Computed values

Experimentally, Fe (γ (fcc), Fm-3m) has an ordered moment of 0.7 μB (for Fe, approximate, metastable γ-Fe at low temperature). Within PBEsol, Fe (space group Fm-3m) (remark: doubtful) is found to have an elastic constant C12 of 220.3 GPa and a largest spin moment on one atom of 0.416 μB.
Within PBEsol, A-type lutetium(III) oxide is found to have an elastic constant C12 of 158.2 GPa, an elastic constant C13 of 110.9 GPa, an elastic constant C33 of 199.6 GPa and an elastic constant C44 of 88.50 GPa.
Experimentally, Co (Fm-3m) has a C12 of 160 GPa (298 K), a C44 of 92 GPa (298 K) and a Poisson's ratio of 0.337 (β (fcc), 298 K). Experimentally, Co (P63/mmc) has a longitudinal speed of sound of 5.88 km/s (293 K). Experimentally, Co (cubic close-packed (fcc), nanocrystalline, Fm-3m) has an ordered moment of 1.8 μB (film, 21.6 nm, for Co, 300 K, SQUID magnetometry). Experimentally, Co (hcp, P63/mmc) has a transverse speed of sound of 3037 m/s, or 3.037 km/s (polycrystal). Co (space group Fm-3m) was studied in revPBE, where its elastic constant C12 equals 160.6 GPa, its elastic constant C44 equals 138.5 GPa, its largest spin moment on one atom equals 1.746 μB, its Poisson's ratio (Hill average) equals 0.290, its longitudinal speed of sound in a polycrystal equals 6.114 km/s and its transverse speed of sound in a polycrystal equals 3.322 km/s.
In the lab, Ni (Fm-3m) shows a C12 of 150 GPa (10 MHz pulse-echo), a C44 of 124.7 GPa (single crystal, 293 K, adiabatic) and an ordered moment of 0.6 μB (for Ni, reduced to saturation at 0 K). Within PBE, γ-nickel is found to have an elastic constant C12 of 157.1 GPa, an elastic constant C44 of 128.1 GPa and a largest spin moment on one atom of 0.665 μB.
Experimentally, Fe0.5Ni0.5 (alloy, Fm-3m) has an ordered moment of 2.6 μB (for Fe, neutron diffraction and magnetometry). Within PBE, L10 FeNi (space group No. 123) is found to have an elastic constant C12 of 57.34 GPa, an elastic constant C13 of 141.9 GPa, an elastic constant C33 of 290.5 GPa, an elastic constant C44 of 122.0 GPa, a largest spin moment on one atom of 2.652 μB and a Poisson's ratio (Hill average) of 0.294.
Experimentally, FePd3 (Pm-3m) has a C44 of 90 GPa (L12 ordered (Cu3Au type), 80 K) and an ordered moment of 3 μB (for Fe, atomically ordered, neutron diffraction). Within PBEsol, L12 FePd3 is found to have an elastic constant C12 of 167.3 GPa, an elastic constant C44 of 109.2 GPa, a largest spin moment on one atom of 3.298 μB, a Poisson's ratio (Hill average) of 0.325, a longitudinal speed of sound in a polycrystal of 5.242 km/s and a transverse speed of sound in a polycrystal of 2.668 km/s.